Q: What does DFT-r2SCAN give for 3C-GaP?
A: The high-frequency dielectric constant is 9.36, the ionic dielectric constant ε_ion is 2.02, the refraction index is 3.06, the birefringence Δn is 0.000, the electronic zero-frequency reflectivity R(0) is 0.257 and the high-frequency polarizability α∞ is 7.12 Å³ per formula unit.
As measured, it has an electronic permittivity of 9 (zincblende, 298 K) and a refractive index of 3.02.

Q: What does DFT-r2SCAN give for SrAg2GeSeS3 in P1?
A: The high-frequency dielectric constant is 6.34, the ionic dielectric constant ε_ion is 7.39, the refraction index is 2.52, the birefringence Δn is 0.261, the electronic zero-frequency reflectivity R(0) is 0.186 and the high-frequency polarizability α∞ is 28.6 Å³ per formula unit.

Q: What does r2SCAN+U and HSE06 give for Sr3LaCr2Mo2O12 in Pm (remark: has imaginary modes)?
A: The high-frequency dielectric constant is 6.14, the refraction index is 2.48, the birefringence Δn is 0.090, the electronic zero-frequency reflectivity R(0) is 0.181, the high-frequency polarizability α∞ is 36.7 Å³ per formula unit and the highest polar LO phonon frequency is 804 cm^-1.

Q: What does DFT-HSE06 give for MnN4H8Cl2 in C2/m?
A: The high-frequency dielectric constant is 2.87, the refraction index is 1.69, the birefringence Δn is 0.094, the electronic zero-frequency reflectivity R(0) is 0.066 and the high-frequency polarizability α∞ is 13.2 Å³ per formula unit.

Q: What does DFT-HSE06 give for BiScWO6 in P-31c?
A: The high-frequency dielectric constant is 5.36, the refraction index is 2.31, the birefringence Δn is 0.041, the electronic zero-frequency reflectivity R(0) is 0.157 and the high-frequency polarizability α∞ is 16.9 Å³ per formula unit.

Task: estimate the DFT-HSE06 result for NbN2F5 in Imm2.
Answer: high-frequency dielectric constant 2.03, refraction index 1.42, birefringence Δn 0.060, electronic zero-frequency reflectivity R(0) 0.031 and high-frequency polarizability α∞ 7.81 Å³ per formula unit

Task: estimate the r2SCAN and r2SCAN+rVV10 result for C4H8Cl2GeO2 in C2/c.
Answer: high-frequency dielectric constant 2.92, ionic dielectric constant ε_ion 2.72, refraction index 1.71, birefringence Δn 0.045, electronic zero-frequency reflectivity R(0) 0.069 and high-frequency polarizability α∞ 17.4 Å³ per formula unit

Q: What does DFT-HSE06 give for MgZnSnSe4 in I-4?
A: The high-frequency dielectric constant is 5.99, the refraction index is 2.45, the birefringence Δn is 0.080, the electronic zero-frequency reflectivity R(0) is 0.176 and the high-frequency polarizability α∞ is 27.5 Å³ per formula unit.

Q: What does r2SCAN and r2SCAN+rVV10 give for Sr6SbP3 in P21/m?
A: The high-frequency dielectric constant is 6.70, the ionic dielectric constant ε_ion is 6.55, the refraction index is 2.59, the birefringence Δn is 0.058, the electronic zero-frequency reflectivity R(0) is 0.196 and the high-frequency polarizability α∞ is 53.1 Å³ per formula unit.

Task: estimate the DFT-r2SCAN result for tetragonal ZrOS.
Answer: high-frequency dielectric constant 9.23, ionic dielectric constant ε_ion 12.6, refraction index 3.04, birefringence Δn 0.085, electronic zero-frequency reflectivity R(0) 0.255 and high-frequency polarizability α∞ 7.23 Å³ per formula unit

Task: estimate the DFT-HSE06 result for RbSbS2 in P-1.
Answer: high-frequency dielectric constant 5.03, refraction index 2.24, birefringence Δn 0.562, electronic zero-frequency reflectivity R(0) 0.147 and high-frequency polarizability α∞ 16.0 Å³ per formula unit

Task: estimate the DFT-r2SCAN result for Sm3(BO3)S3 in P-1.
Answer: high-frequency dielectric constant 5.41, ionic dielectric constant ε_ion 9.54, refraction index 2.33, birefringence Δn 0.069, electronic zero-frequency reflectivity R(0) 0.159 and high-frequency polarizability α∞ 24.7 Å³ per formula unit

Q: What does DFT-HSE06 give for CsGdS2 in P63/mmc?
A: The high-frequency dielectric constant is 4.54, the refraction index is 2.13, the birefringence Δn is 0.120, the electronic zero-frequency reflectivity R(0) is 0.131 and the high-frequency polarizability α∞ is 15.1 Å³ per formula unit.

Task: estimate the r2SCAN and r2SCAN+rVV10 result for Ag2HgGeSe2S2 in C2.
Answer: high-frequency dielectric constant 8.83, ionic dielectric constant ε_ion 6.18, refraction index 2.97, birefringence Δn 0.113, electronic zero-frequency reflectivity R(0) 0.246 and high-frequency polarizability α∞ 33.1 Å³ per formula unit

Q: What does DFT-r2SCAN give for SrP2 in P21/c?
A: The high-frequency dielectric constant is 8.49, the ionic dielectric constant ε_ion is 6.78, the refraction index is 2.91, the birefringence Δn is 0.494, the electronic zero-frequency reflectivity R(0) is 0.239 and the high-frequency polarizability α∞ is 12.5 Å³ per formula unit.

Task: estimate the DFT-HSE06 result for AgBi5Se8 in F-43m.
Answer: high-frequency dielectric constant 11.0, refraction index 3.32, birefringence Δn 0.000, electronic zero-frequency reflectivity R(0) 0.288 and high-frequency polarizability α∞ 79.9 Å³ per formula unit

Q: What does DFT-HSE06 give for paraelectric SbSI in Pnma?
A: The high-frequency dielectric constant is 8.68, the refraction index is 2.95, the birefringence Δn is 0.934, the electronic zero-frequency reflectivity R(0) is 0.243 and the high-frequency polarizability α∞ is 15.5 Å³ per formula unit.
In experiments on SbSI (phase not stated), the electronic permittivity is 10 (along c, 295 K) and the refractive index is 2.7 (least principal value).

Task: estimate the r2SCAN+U and HSE06 result for Ni2V2O7 in C2/m.
Answer: high-frequency dielectric constant 4.91, ionic dielectric constant ε_ion 32.1, refraction index 2.22, birefringence Δn 0.116, electronic zero-frequency reflectivity R(0) 0.143 and high-frequency polarizability α∞ 17.5 Å³ per formula unit

Q: What does r2SCAN+U give for La2CoAlO6 in R-3?
A: The high-frequency dielectric constant is 5.20, the ionic dielectric constant ε_ion is 18.8, the refraction index is 2.28, the birefringence Δn is 0.022, the electronic zero-frequency reflectivity R(0) is 0.152 and the high-frequency polarizability α∞ is 15.2 Å³ per formula unit.

Task: estimate the DFT-r2SCAN result for BaO in P63/mmc.
Answer: high-frequency dielectric constant 4.00, ionic dielectric constant ε_ion 33.5, refraction index 2.00, birefringence Δn 0.021, electronic zero-frequency reflectivity R(0) 0.111 and high-frequency polarizability α∞ 5.03 Å³ per formula unit
When BaO (Fm-3m) is measured, the electronic permittivity is 4 (square of refractive index). When BaO (rock-salt, Fm-3m) is measured, the refractive index is 1.98 (at 589 nm).

Q: What does DFT-HSE06 give for ScIn(BO3)2 in R-3?
A: The high-frequency dielectric constant is 3.36, the refraction index is 1.83, the birefringence Δn is 0.092, the electronic zero-frequency reflectivity R(0) is 0.087 and the high-frequency polarizability α∞ is 10.8 Å³ per formula unit.

Task: estimate the DFT-HSE06 result for ScV2O6 in Cm.
Answer: high-frequency dielectric constant 5.07, refraction index 2.25, birefringence Δn 0.258, electronic zero-frequency reflectivity R(0) 0.148 and high-frequency polarizability α∞ 13.9 Å³ per formula unit

Q: What does DFT-r2SCAN give for orthorhombic AgTaO3 in Cmcm (remark: has imaginary modes)?
A: The high-frequency dielectric constant is 5.97, the refraction index is 2.44, the birefringence Δn is 0.012, the electronic zero-frequency reflectivity R(0) is 0.176, the high-frequency polarizability α∞ is 9.02 Å³ per formula unit and the highest polar LO phonon frequency is 772 cm^-1.

Task: estimate the DFT-HSE06 result for HgBeSe2 in I-42d.
Answer: high-frequency dielectric constant 7.39, refraction index 2.72, birefringence Δn 0.144, electronic zero-frequency reflectivity R(0) 0.214 and high-frequency polarizability α∞ 14.5 Å³ per formula unit

Task: estimate the r2SCAN and r2SCAN+rVV10 result for YPSe4 in P-1.
Answer: high-frequency dielectric constant 6.07, ionic dielectric constant ε_ion 2.81, refraction index 2.46, birefringence Δn 0.359, electronic zero-frequency reflectivity R(0) 0.179 and high-frequency polarizability α∞ 24.3 Å³ per formula unit

Q: What does DFT-HSE06 give for KCu2VSe4 in Ama2?
A: The high-frequency dielectric constant is 5.76, the refraction index is 2.40, the birefringence Δn is 0.221, the electronic zero-frequency reflectivity R(0) is 0.169 and the high-frequency polarizability α∞ is 29.1 Å³ per formula unit.

Q: What does DFT-r2SCAN give for InGa3O6 in P-1?
A: The high-frequency dielectric constant is 3.85, the ionic dielectric constant ε_ion is 6.86, the refraction index is 1.96, the birefringence Δn is 0.051, the electronic zero-frequency reflectivity R(0) is 0.105 and the high-frequency polarizability α∞ is 13.2 Å³ per formula unit.

Q: What does DFT-HSE06 give for (O2)PdF5 in P1?
A: The high-frequency dielectric constant is 4.19, the refraction index is 2.05, the birefringence Δn is 0.698, the electronic zero-frequency reflectivity R(0) is 0.118 and the high-frequency polarizability α∞ is 12.5 Å³ per formula unit.

Q: What does DFT-HSE06 give for double perovskite Ba2HoSbO6?
A: The high-frequency dielectric constant is 3.82, the refraction index is 1.95, the birefringence Δn is 0.000, the electronic zero-frequency reflectivity R(0) is 0.104 and the high-frequency polarizability α∞ is 17.2 Å³ per formula unit.

Task: estimate the DFT-HSE06 result for BaNd2ZnO5 in I4/mcm.
Answer: high-frequency dielectric constant 4.16, refraction index 2.04, birefringence Δn 0.018, electronic zero-frequency reflectivity R(0) 0.117 and high-frequency polarizability α∞ 16.2 Å³ per formula unit

Q: What does DFT-HSE06 give for KGaCr2O8 in C2/m?
A: The high-frequency dielectric constant is 3.15, the refraction index is 1.78, the birefringence Δn is 0.129, the electronic zero-frequency reflectivity R(0) is 0.078 and the high-frequency polarizability α∞ is 17.7 Å³ per formula unit.

Task: estimate the r2SCAN+U and r2SCAN+U+rVV10 result for C4H14N2O10Te2V2 in P-1.
Answer: high-frequency dielectric constant 3.47, ionic dielectric constant ε_ion 6.07, refraction index 1.86, birefringence Δn 0.232, electronic zero-frequency reflectivity R(0) 0.091 and high-frequency polarizability α∞ 35.4 Å³ per formula unit